* hexagonal Na2VCS [P-6m2]: DFT (r2SCAN) net moment 0.31 μB per atom
* SnSe, sheet: DFT (PBEsol) (remark: doubtful: the k-points may have missed a band edge, or a crossing of bands) ionization potential 4.21 eV
* GaAlO3 [Pm-3m]: DFT (PBE) density of states within about 0.2 eV of the Fermi level 0.456 states/eV per atom, shear modulus (Hill average) 62.35 GPa, Young's modulus (Hill average) 166.0 GPa, elastic constant C11 249.7 GPa, elastic constant C12 121.6 GPa, elastic constant C44 61.24 GPa
* tetragonal CuZnCl4 [P-4m2], (001) biaxial strain, ε = -1.5%: PBE+D3 net moment 0.17 μB per atom
* Ti3AlC2 MAX phase: DFT (r2SCAN) density 4.243 g/cm³, mean distance to the nearest neighbour 2.232 Å, lattice constant a 3.072 Å, lattice constant c 18.64 Å, mean distance from the Ti site to its first shell of neighbours 2.136 Å [experiment: density 4.2 g/cm³ (312 MAX phase), a = 3.07, c = 18.57 Å (MAX phase)]
* orthorhombic NaInS2 [Pna21]: DFT (PBEsol) volume 26.7 Å³ per atom [experiment: NaInS2 (R-3m): volume 20.76 Å³/atom (diffraction)]
* orthorhombic PtSi [Pnma]: PET-OMat-S (machine-learned potential) shear modulus (Hill average) 61.25 GPa, Young's modulus (Hill average) 164.7 GPa
* rhombohedral Sc2GaAlO6 [R3]: DFT (LDA) density 4.651 g/cm³, mean distance to the nearest neighbour 1.941 Å, lattice constant a 5.066 Å, lattice constant c 13.62 Å, mean distance from the Ga site to its 6 nearest neighbours 2.017 Å